GGA-PBEsol run on AgAl3Ba2 (No. 166) finished: resistivity times mean free path, ρλ (in the basal plane) = 20.47 10⁻¹⁶ Ω m², resistivity times mean free path, ρλ (along c) = 14.74 10⁻¹⁶ Ω m², Poisson's ratio (Hill average) = 0.234, longitudinal speed of sound in a polycrystal = 4.104 km/s, transverse speed of sound in a polycrystal = 2.417 km/s, elastic Debye temperature = 274.2 K
GGA-PBEsol run on CuBaSi (No. 187) finished: resistivity times mean free path, ρλ (in the basal plane) = 11.05 10⁻¹⁶ Ω m², resistivity times mean free path, ρλ (along c) = 90.58 10⁻¹⁶ Ω m²
r²SCAN run on ZnGa2In (No. 166) finished: resistivity times mean free path, ρλ (in the basal plane) = 6.830 10⁻¹⁶ Ω m², resistivity times mean free path, ρλ (along c) = 9.322 10⁻¹⁶ Ω m²
GGA-PBEsol run on Y3Ca (No. 187) finished: resistivity times mean free path, ρλ (in the basal plane) = 22.88 10⁻¹⁶ Ω m², resistivity times mean free path, ρλ (along c) = 23.47 10⁻¹⁶ Ω m²
r²SCAN run on CdAgPdBa (No. 160), in the BaPdAgIn lattice finished: resistivity times mean free path, ρλ (in the basal plane) = 15.69 10⁻¹⁶ Ω m², resistivity times mean free path, ρλ (along c) = 30.30 10⁻¹⁶ Ω m²
SG4 run on GaBaSi (No. 187) finished: resistivity times mean free path, ρλ (in the basal plane) = 16.13 10⁻¹⁶ Ω m², resistivity times mean free path, ρλ (along c) = 44.45 10⁻¹⁶ Ω m²
GGA-PBEsol run on LaPd3Si (P4mm) finished: resistivity times mean free path, ρλ (in the basal plane) = 19.29 10⁻¹⁶ Ω m², resistivity times mean free path, ρλ (along c) = 10.85 10⁻¹⁶ Ω m², Poisson's ratio (Hill average) = 0.354, longitudinal speed of sound in a polycrystal = 4.595 km/s, transverse speed of sound in a polycrystal = 2.184 km/s, elastic Debye temperature = 277.8 K
GGA-PBEsol run on AlNi2Nb (No. 123) finished: resistivity times mean free path, ρλ (in the basal plane) = 6.152 10⁻¹⁶ Ω m², resistivity times mean free path, ρλ (along c) = 12.13 10⁻¹⁶ Ω m², Poisson's ratio (Hill average) = 0.307, longitudinal speed of sound in a polycrystal = 6.319 km/s, transverse speed of sound in a polycrystal = 3.336 km/s, elastic Debye temperature = 475.7 K; vs lab value: AlNi2Nb (Fm-3m): Debye temperature = 300 K (calorimetric, low-temperature specific heat)
GGA-PBEsol run on Al2RuTi3 (No. 123) finished: resistivity times mean free path, ρλ (in the basal plane) = 8.874 10⁻¹⁶ Ω m², resistivity times mean free path, ρλ (along c) = 15.67 10⁻¹⁶ Ω m², Poisson's ratio (Hill average) = 0.338, longitudinal speed of sound in a polycrystal = 6.056 km/s, transverse speed of sound in a polycrystal = 2.994 km/s, elastic Debye temperature = 402.1 K
r²SCAN run on CdY2Mg (No. 99) finished: resistivity times mean free path, ρλ (in the basal plane) = 11.02 10⁻¹⁶ Ω m², resistivity times mean free path, ρλ (along c) = 19.61 10⁻¹⁶ Ω m²
r²SCAN run on Pd2PtHf (No. 139) finished: resistivity times mean free path, ρλ (in the basal plane) = 19.09 10⁻¹⁶ Ω m², resistivity times mean free path, ρλ (along c) = 12.56 10⁻¹⁶ Ω m²
r²SCAN run on CuPdSc (No. 107) finished: resistivity times mean free path, ρλ (in the basal plane) = 11.88 10⁻¹⁶ Ω m², resistivity times mean free path, ρλ (along c) = 10.58 10⁻¹⁶ Ω m²
GGA-PBEsol run on Ca2Pd (I4/mcm) finished: resistivity times mean free path, ρλ (in the basal plane) = 24.46 10⁻¹⁶ Ω m², resistivity times mean free path, ρλ (along c) = 16.11 10⁻¹⁶ Ω m², Poisson's ratio (Hill average) = 0.300, longitudinal speed of sound in a polycrystal = 4.163 km/s, transverse speed of sound in a polycrystal = 2.227 km/s, elastic Debye temperature = 249.0 K
GGA-PBEsol run on Zr2Hf3Sc (No. 189) finished: resistivity times mean free path, ρλ (in the basal plane) = 18.33 10⁻¹⁶ Ω m², resistivity times mean free path, ρλ (along c) = 21.19 10⁻¹⁶ Ω m², Poisson's ratio (Hill average) = 0.269, longitudinal speed of sound in a polycrystal = 4.224 km/s, transverse speed of sound in a polycrystal = 2.374 km/s, elastic Debye temperature = 280.6 K
r²SCAN run on Pt2Ge (I4/mmm) finished: resistivity times mean free path, ρλ (in the basal plane) = 16.73 10⁻¹⁶ Ω m², resistivity times mean free path, ρλ (along c) = 6.857 10⁻¹⁶ Ω m²
r²SCAN run on PdIr (No. 187) finished: resistivity times mean free path, ρλ (in the basal plane) = 5.995 10⁻¹⁶ Ω m², resistivity times mean free path, ρλ (along c) = 3.902 10⁻¹⁶ Ω m²
GGA-PBEsol run on Mg2ZrTi (P4mm) finished: resistivity times mean free path, ρλ (in the basal plane) = 13.71 10⁻¹⁶ Ω m², resistivity times mean free path, ρλ (along c) = 31.86 10⁻¹⁶ Ω m²
GGA-PBEsol run on Ag2B (P63/mmc) finished: resistivity times mean free path, ρλ (in the basal plane) = 8.915 10⁻¹⁶ Ω m², resistivity times mean free path, ρλ (along c) = 8.467 10⁻¹⁶ Ω m², Poisson's ratio (Hill average) = 0.364, longitudinal speed of sound in a polycrystal = 4.431 km/s, transverse speed of sound in a polycrystal = 2.050 km/s, elastic Debye temperature = 287.4 K
GGA-PBEsol run on Pt2ScLaGe2 (No. 164) finished: resistivity times mean free path, ρλ (in the basal plane) = 18.59 10⁻¹⁶ Ω m², resistivity times mean free path, ρλ (along c) = 18.48 10⁻¹⁶ Ω m², Poisson's ratio (Hill average) = 0.304, longitudinal speed of sound in a polycrystal = 4.394 km/s, transverse speed of sound in a polycrystal = 2.333 km/s, elastic Debye temperature = 289.1 K
GGA-PBEsol run on Mo5Ta (No. 164) finished: resistivity times mean free path, ρλ (in the basal plane) = 7.416 10⁻¹⁶ Ω m², resistivity times mean free path, ρλ (along c) = 6.960 10⁻¹⁶ Ω m², Poisson's ratio (Hill average) = 0.309, longitudinal speed of sound in a polycrystal = 6.035 km/s, transverse speed of sound in a polycrystal = 3.174 km/s, elastic Debye temperature = 422.3 K
GGA-PBEsol run on Zr2S (P-3m1) finished: resistivity times mean free path, ρλ (in the basal plane) = 27.67 10⁻¹⁶ Ω m², resistivity times mean free path, ρλ (along c) = 22.04 10⁻¹⁶ Ω m²
GGA-PBEsol run on NbHf2C2N (No. 107) finished: resistivity times mean free path, ρλ (in the basal plane) = 8.996 10⁻¹⁶ Ω m², resistivity times mean free path, ρλ (along c) = 17.70 10⁻¹⁶ Ω m², Poisson's ratio (Hill average) = 0.214, longitudinal speed of sound in a polycrystal = 6.829 km/s, transverse speed of sound in a polycrystal = 4.120 km/s, elastic Debye temperature = 599.8 K
GGA-PBEsol run on Ga2ZrSi (No. 123) finished: resistivity times mean free path, ρλ (in the basal plane) = 8.454 10⁻¹⁶ Ω m², resistivity times mean free path, ρλ (along c) = 11.08 10⁻¹⁶ Ω m², Poisson's ratio (Hill average) = 0.346, longitudinal speed of sound in a polycrystal = 4.926 km/s, transverse speed of sound in a polycrystal = 2.390 km/s, elastic Debye temperature = 314.4 K
GGA-PBEsol run on Ru2SiP (No. 123) finished: resistivity times mean free path, ρλ (in the basal plane) = 8.529 10⁻¹⁶ Ω m², resistivity times mean free path, ρλ (along c) = 11.12 10⁻¹⁶ Ω m², Poisson's ratio (Hill average) = 0.289, longitudinal speed of sound in a polycrystal = 7.165 km/s, transverse speed of sound in a polycrystal = 3.901 km/s, elastic Debye temperature = 559.6 K
GGA-PBEsol run on ScZr3Sn2 (P-4m2) finished: resistivity times mean free path, ρλ (in the basal plane) = 12.55 10⁻¹⁶ Ω m², resistivity times mean free path, ρλ (along c) = 35.31 10⁻¹⁶ Ω m², Poisson's ratio (Hill average) = 0.331, longitudinal speed of sound in a polycrystal = 4.706 km/s, transverse speed of sound in a polycrystal = 2.366 km/s, elastic Debye temperature = 280.7 K
GGA-PBEsol run on Zn2Ru2CaB (No. 123) finished: resistivity times mean free path, ρλ (in the basal plane) = 15.53 10⁻¹⁶ Ω m², resistivity times mean free path, ρλ (along c) = 14.56 10⁻¹⁶ Ω m², Poisson's ratio (Hill average) = 0.305, longitudinal speed of sound in a polycrystal = 5.429 km/s, transverse speed of sound in a polycrystal = 2.876 km/s, elastic Debye temperature = 383.8 K
r²SCAN run on ZnAg2Ti (No. 139) finished: resistivity times mean free path, ρλ (in the basal plane) = 15.14 10⁻¹⁶ Ω m², resistivity times mean free path, ρλ (along c) = 14.93 10⁻¹⁶ Ω m²
GGA-PBEsol run on AuPtMg2Ba (No. 107) finished: resistivity times mean free path, ρλ (in the basal plane) = 17.60 10⁻¹⁶ Ω m², resistivity times mean free path, ρλ (along c) = 13.40 10⁻¹⁶ Ω m², Poisson's ratio (Hill average) = 0.344, longitudinal speed of sound in a polycrystal = 3.276 km/s, transverse speed of sound in a polycrystal = 1.597 km/s, elastic Debye temperature = 187.1 K
r²SCAN run on AgZrHf2 (No. 123) finished: resistivity times mean free path, ρλ (in the basal plane) = 15.70 10⁻¹⁶ Ω m², resistivity times mean free path, ρλ (along c) = 25.01 10⁻¹⁶ Ω m²
BEEF-vdW run on RhB (I41md) finished: resistivity times mean free path, ρλ (in the basal plane) = 18.05 10⁻¹⁶ Ω m², resistivity times mean free path, ρλ (along c) = 19.53 10⁻¹⁶ Ω m²
r²SCAN run on Rh2RuTi (No. 123), in the TiRuNi2 lattice finished: resistivity times mean free path, ρλ (in the basal plane) = 5.375 10⁻¹⁶ Ω m², resistivity times mean free path, ρλ (along c) = 5.114 10⁻¹⁶ Ω m²
r²SCAN run on ScLiGa2 (R-3m) finished: resistivity times mean free path, ρλ (in the basal plane) = 20.44 10⁻¹⁶ Ω m², resistivity times mean free path, ρλ (along c) = 17.52 10⁻¹⁶ Ω m²